| compound | symmetry | case | measured | method | remark | calculated direct band gap [eV] |
|---|---|---|---|---|---|---|
| rutile germanium oxide | - | - | band gap = 4.6 eV (rutile, single crystal, spectroscopic ellipsometry) | LAK | - | 2.60 |
| V4O7 | P-1 | - | band gap = 0.15 eV | B3LYP | - | 2.32 |
| TlPbI3 (thallium lead iodide) | Cmcm | geometry from r2SCAN plus rVV10 nonlocal correlation | band gap = 2.3 eV | QSGW | - | 3.87 |
| FeSi-type OsSi | P213 | - | band gap = 0.34 eV (cubic FeSi type, 300 K) | r2SCANh | - | 1.16 |
| marcasite-type osmium diantimonide | - | - | - | BLYP | - | 0.61 |
| M'-YTaO4 | P2/c | on the r2SCAN structure | YTaO4 (C2/c): band gap = 5.0 eV (transmittance) | HSE06 with spin-orbit coupling | - | 6.11 |
| orthorhombic perovskite terbium scandate | - | structure relaxed at the r²SCAN level | TbScO3 (Pnma): band gap = 5.61 eV (film, ellipsometry) | DFT-HSE06 | 4f levels left out | 6.34 |
| CuFeS2 (copper iron sulfide) | I-42d | - | CuFeS2 (I-42d): smallest direct gap = 0.76 eV (film, spectroscopic ellipsometry) | B3LYP | - | 1.96 |
| β-strontium cyanamide | - | - | - | rVV10 | - | 3.75 |
| Tl3AsS4 | Pnma | - | band gap = 1.8 eV | optB88-vdW | - | 1.43 |
| titanite-type CaSi2O5 | - | - | - | BLYP | - | 4.93 |
| orthorhombic lanthanum indate | - | structure relaxed at the r²SCAN level | - | DD-r2SCANH with spin-orbit coupling | - | 5.24 |
| NaYTe4O10 | P4_2/nbc | - | - | PBE+D3 | - | 3.12 |
| Li2CdGeS4 | Pmn21 | on the r2SCAN structure | band gap = 3.15 eV | LC-ωPBE | - | 8.48 |
| CdI2-type magnesium iodide | P-3m1 | - | - | PBE0 | - | 5.50 |
| orthorhombic strontium plumbate | - | structure relaxed at the r²SCAN level | band gap = 1.76 eV (optical) | an optimally tuned hybrid with spin-orbit coupling | - | 1.64 |
| RbSb | P2_12_12_1 | - | band gap = 0.88 eV | HSE06, corrected for spin-orbit coupling | - | 1.05 |
| cubic perovskite barium tin oxide | - | structure relaxed at the r²SCAN level | smallest direct gap = 3.1 eV (cubic perovskite, single crystal, optical transmission) | QSGW with the vertex | - | 4.12 |
| CoTa2O6 (cobalt tantalate) | P4_2/mnm | - | band gap = 3.22 eV (trirutile, powder, UV-Vis diffuse reflectance) | HSEsol | - | 3.81 |
| Cs2Sb | Pnma | geometry from r2SCAN plus rVV10 nonlocal correlation | - | G0W0 from HSE06 | - | 1.44 |
| orthorhombic germanium monoselenide | - | geometry from r2SCAN plus rVV10 nonlocal correlation | smallest direct gap = 1.15 eV (single crystal, room-temperature absorption) | G0W0 from PBE | - | 1.41 |
| pyrochlore lanthanum hafnium oxide | - | - | - | PBE+D3 | - | 4.31 |
| KH3Se2O6 | Pbcn | on the r2SCAN+rVV10 structure | optical gap = 4.88 eV (single crystal, 293 K, optical absorption edge) | B3LYP | - | 6.43 |
| ordered Ba0.5Sr0.5TiO3 | Fm-3m | - | Ba0.5Sr0.5TiO3 (alloy, Pm-3m): smallest direct gap = 3.96 eV (film, optical transmittance) | r2SCAN0 | - | 4.38 |
| Ca12Al14O33 (C12A7) | I-4 | - | Ca12Al14O33 (I-43d): band gap = 7.0 eV (stoichiometric insulating C12A7, approximate) | DFT-r2SCAN | - | 2.25 |
| SnGeS3 | P2_1/c | geometry from r2SCAN plus rVV10 nonlocal correlation | band gap = 2.23 eV | HSE06 with spin-orbit coupling | - | 2.33 |
| Hg3AsS4Cl | P6_3mc | structure relaxed at the r²SCAN level | - | LC-ωPBE | - | 7.58 |
| CABB double perovskite | - | - | Cs2AgBiBr6 (Fm-3m): smallest direct gap = 2.5 eV (film, optical absorption) | SCAN | - | 2.55 |
| BiSeI (bismuth selenoiodide) | Pnma | geometry from r2SCAN plus rVV10 nonlocal correlation | BiSeI (Pnma): smallest direct gap = 1.39 eV (film, room-temperature photoluminescence peak) | r2SCANh | - | 2.32 |
| cubic uranium(IV) oxide | - | based on the r²SCAN + U crystal structure | band gap = 2.0 eV (fluorite) | DFT-HSE06 | - | 2.47 |
| PbAlO(BO3) | Pnma | - | - | LAK | - | 3.52 |
| hexagonal lanthanum oxysulfide | - | structure relaxed at the r²SCAN level | - | mTASK | - | 5.03 |